DFT results

* antimony(III) phosphate (SbPO4) [#11]: r2SCAN+rVV10 K_0 46 GPa [experimental value: bulk modulus = 36 GPa (monoclinic layered, 300 K, high-pressure powder XRD)]
* Mg2CdZnS4 [I-42m]: HSE06 hybrid DFT average volume per atom 22.6 Å³/atom
* chalcopyrite lithium indium selenide: r2SCAN+rVV10 heat of formation -1.03 eV/atom
* mercury(II) iodide nitrate (Hg(NO3)I) [#62]: r2SCAN+D4 D_calc 5.27 g/cc, decomposition energy ΔE_d (compound minus competing phases) -16 meV atom⁻¹